Simulation summary

TiSi2 [Fm-3m] | WC | computed electronic band gap: 0.0 eV; vs experiment: TiSi2 (ε): band gap 0 eV (metallic, no gap)
rock-salt scandium mononitride [Fm-3m, No. 225] | revTPSS | computed electronic band gap: 0.0 eV; vs experiment: band gap 0.9 eV
YScIn2Al2N6 [P3m1, No. 156] | PBEsol | hole effective mass (harmonic mean over directions): 0.690 m₀
LuAgSe2 [P212121] | PBEsol | hole effective mass (harmonic mean over directions): 0.496 m₀
ordered Ge0.75Sn0.25 [Fm-3m, No. 225] | PW91 | density of states within about 0.2 eV of the Fermi energy: 0.612 states/eV per atom | mean carrier speed at the Fermi energy: 10.41 10⁵ m/s
LaYAl2O6 [I-42m, No. 121], [100] axis strained uniaxially by -1.2% | LDA | m_e*: 0.63 m₀
In2AlGaNAs3 [R3m, No. 160] | MACE-MPA-0 (machine-learned potential) | cell volume per atom: 23 A^3/atom
HfNbTi2O8 [C222] | PBEsol | largest local magnetic moment (spin contribution): 0.154 Bohr magnetons
HfCd2 [Fd-3m, No. 227] | r2SCAN (remark: without LO-TO splitting) | highest-frequency Γ mode without LO–TO splitting: 255 cm⁻¹
magnesium metagermanate (MgGeO3) [C2/m, No. 12], (001) plane strained biaxially by +3% | SevenNet-l3i5 (machine-learned potential) | cell volume per atom: 11 A^3/atom; vs experiment: unstrained MgGeO3 (C2/c): volume 10.88 Å³/atom (293 K, diffraction)
KLaHf2O6 [Pmm2, No. 25] | PBEsol | cell volume per atom: 14 A^3/atom
HgBr [I4/mmm] | r²SCAN+D3(BJ) | cell volume per atom: 30 A^3/atom; vs experiment: volume 30.00 Å³/atom (diffraction)
Mo6NiS8 [R-3, No. 148] | PET-OMat-S (machine-learned potential) | cell volume per atom: 18 A^3/atom
NbWS2Se2, two-dimensional (2D) nanosheet, biaxial in-plane strain ε = +1.5% | PBE | ⟨d_NN⟩: 2.491 Å | thickness between the outermost atoms: 3.465 Å | minimum distance from S to its nearest neighbors: 2.400 Å | longest S–X distance (X = first-shell neighbor): 2.561 Å
ScPb2NbO6 [Amm2, No. 38], (001) plane strained biaxially by -1% | MACE-MPA-0 (machine-learned potential) | cell volume per atom: 14 A^3/atom
CaAgCoAs2 [I-4m2, No. 119], (001) plane strained biaxially by -1.5% | SevenNet-l3i5 (machine-learned potential) | E_strain: 2.136 meV atom⁻¹ | mean biaxial stress (tension positive): -1.223 GPa
KBiZr2O6 [Pmm2], +3.6% uniaxial strain along [010] | MACE-MPA-0 (machine-learned potential) | cell volume per atom: 15 A^3/atom
BaCaZr2O6 [Amm2] | LDA (remark: doubtful: it includes the strain energy of another functional's geometry) | ΔH_f: -3.6 eV atom⁻¹
cubic potassium cadmium trifluoride | PBEsol | computed electronic band gap: 2.9 eV
CoPdAgIn [F-43m, No. 216], at 4 gigapascals | SCAN | total magnetic moment per atom: 0.5 μ_B/atom
RuRhCo2Al4 [Pmm2, No. 25], [010] axis strained uniaxially by -0.8% | PET-OMat-S (machine-learned potential) | E_strain: 0.727 meV atom⁻¹ | tension-positive uniaxial stress: -2.268 GPa
nickel (Ni) [I4/mmm, No. 139] | EAM (force field) (remark: doubtful: the cell is unstable against strain in DFT) | C11: 96.94 GPa | C12: 154.3 GPa | C13: 112.8 GPa | C33: 250.3 GPa | C44: 91.63 GPa
BiSbS3 [Cm, No. 8] | r²SCAN+D3(BJ) | computed electronic band gap: 0.9 eV
Pb3ZrTi2O9 [Cmmm, No. 65] | PBEsol | m_e*: 0.68 m₀
BiSc6AlN8 [Pmm2, No. 25] | PBE | ΔH_f: -1.4 eV atom⁻¹
TaV2MoCN3 [P3m1], -1.2% biaxial strain in the (0001) plane | PBE | total density of states (TDOS) at E_F: 0.280 states/eV per atom | E_strain: 6.005 meV atom⁻¹ | mean biaxial stress (tension positive): -8.398 GPa
TiPt3SSe7 [P3m1, No. 156] | PBE+D3(BJ) | total magnetic moment per atom: 0.0 μ_B/atom
silver(I) tellurite (Ag2TeO3) [Pma2, No. 28] | PBE+D3(BJ) | cell volume per atom: 15 A^3/atom; vs experiment: Ag2TeO3 (P21/c): volume 15.13 Å³/atom (diffraction)
GeSi5C5Sn [R3, No. 146] | PBE | ΔH_f: 0.1 eV atom⁻¹
LuPb2 [I4/mmm, No. 139] | LDA (remark: doubtful) | mean carrier speed at the Fermi energy: 6.349 10⁵ m/s
B12PbSn [P4/mmm], at 6 GPa | PBE (remark: doubtful) | m_e*: 0.26 m₀
GeHf5N8 [I-4], -2.25% biaxial strain in the (001) plane, other dimensions held | PBE | m_e*: 0.94 m₀